With r2SCAN+rVV10 with HSE06 band edges, we obtain for the cubic ZnSe (100)/cubic BaSnO3 (100) interface, fit 2 a valence offset (film less substrate) of 0.848 eV and a conduction offset (film less substrate) of 0.605 eV.

With r2SCAN+rVV10, we obtain for the tetragonal AcOBr (001)/cubic BaSnO3 (100) interface a work of separation of 0.438 J/m², a shortest distance across of 2.96 Å and an interface dipole of -0.992 eV.

With r2SCAN+rVV10 with HSE06 band edges, we obtain for hexagonal TaS2 (0001) on orthorhombic MgTe2O5 (110) (remark: this method failed a lab check: a barrier's change between two metals on one substrate) an electron barrier of 2.97 eV and a hole barrier of 0.301 eV.

With r2SCAN+rVV10 with HSE06 band edges, we obtain for the cubic SrZrO3 (110)/B1 MgO (100) interface, fit 2 a valence offset (film less substrate) of -0.671 eV and a conduction offset (film less substrate) of -2.51 eV.

Calculations on the rhombohedral Bi3Se4 (0001)/cubic Nb3Sn (111) interface with r2SCAN+rVV10 yield a work of separation of 2.96 J/m², a shortest distance across of 2.59 Å and a contact potential of 1.28 eV.

Calculations on the orthorhombic SrSn (001)/cubic Rb2S (111) interface, fit 2 with r2SCAN+rVV10 (remark: this method failed a lab check: work of separation) yield a work of separation of 0.489 J/m².

With r2SCAN+rVV10 with HSE06 band edges, we obtain for the rhombohedral BaTiO3 (11-20)/tetragonal CdSnP2 (110) interface a valence offset (film less substrate) of -3.29 eV and a conduction offset (film less substrate) of -0.823 eV.

Calculations on face-centered cubic Au (110) on 1:2 ordered perovskite Ba3MgNb2O9 (11-20), fit 3 with r2SCAN+rVV10 with HSE06 band edges (remark: this method failed a lab check: a barrier's change between two metals on one substrate) yield an electron barrier of 1.47 eV and a hole barrier of 2.78 eV.

With r2SCAN+rVV10 with HSE06 band edges, we obtain for the rhombohedral B6P (0001)/hexagonal MoTe2 (0001) interface a valence offset (film less substrate) of -1.79 eV and a conduction offset (film less substrate) of 0.200 eV.

Calculations on Ca3PI3 (space group No. 214) with r2SCAN+rVV10 yield a volume of 33 Å³ per atom. In the lab, Ca3PI3 (I4132) shows a volume of 33.35 Å³/atom (diffraction).

Calculations on the cubic ZnSe2 (100)/cubic AlSb (100) interface with r2SCAN+rVV10 yield a shortest distance across of 2.47 Å and an interface dipole of -0.841 eV.

Calculations on the cubic BaS (100)/tetragonal MgF2 (100) interface with r2SCAN+rVV10 yield a work of separation of 0.622 J/m², a shortest distance across of 2.51 Å and an interface dipole of -1.92 eV.